DFT results

BiSbTe3, ultrathin sheet, ε_biax = -0.5% in plane | PBE0@PBE | calculated E_g (direct) 1.942 eV
Sn2GeSiO8 (Cmmm), under biaxial strain of -1.5% in the (010) plane | WC | calculated E_g (direct) 1.790 eV
LaScO3 (C2/m), -1.5% biaxial strain in the (100) plane, other dimensions held | GGA-PBEsol | calculated E_g (direct) 3.157 eV [expt.: unstrained LaScO3 (Pnma): band gap 6.0 eV (onset of optical conductivity)]
Mg2CdZn2S5 (R3m) | GGA-PBEsol | calculated E_g (direct) 1.706 eV
Li2NbTaO6 (R3) | mBJ | calculated E_g (direct) 5.066 eV
WSeTe (P6_3mc), -2.25% biaxial strain parallel to (0001), zero out-of-plane strain | GW (G0W0 from PBE) | calculated E_g (direct) 1.590 eV
MgHfSi2O7 (C2), +2.4% biaxial strain parallel to (010), zero out-of-plane strain | GGA-PBE | calculated E_g (direct) 4.767 eV
antifluorite sodium selenide (Fm-3m), uniaxial ε_[001] = +2%, ε_⊥ = 0 | GW (G0W0 from PBE) | calculated E_g (direct) 3.383 eV
4H-silicon carbide (P6_3mc) | r2SCAN meta-GGA | calculated E_g (direct) 3.776 eV [expt.: SiC (cubic, F-43m): smallest direct gap 6.0 eV (300 K)]
As4S3Se3, ultrathin sheet, ε_biax = -1% in plane | HSE06@PBE | calculated E_g (direct) 1.677 eV
HfZr3S8 (I-42m), at p = 1 GPa | HSE06@PBE | calculated E_g (direct) 2.163 eV
Sn2GeSi3N8 (Pm), under biaxial strain of -3% in the (001) plane | HSE06@PBE | calculated E_g (direct) 3.335 eV
InAlN2 (P-6m2) | HSE06@PBE | calculated E_g (direct) 2.401 eV [expt.: Al0.5In0.5N (alloy, wurtzite, P63mc): optical gap 2.56 eV (film, sputtered on sapphire, degenerate n-type 10^20-10^21 cm-3, Burstein-Moss shifted)]
SnSiO4 (F222), under biaxial strain of -1% in the (001) plane | PBE+D3(BJ) | calculated E_g (direct) 2.526 eV
stannite CuZn2GaS4 | HSE06+D3(BJ) | calculated E_g (direct) 2.674 eV
ScGa2BN4 (P3m1) | GGA-PBEsol | calculated E_g (direct) 2.515 eV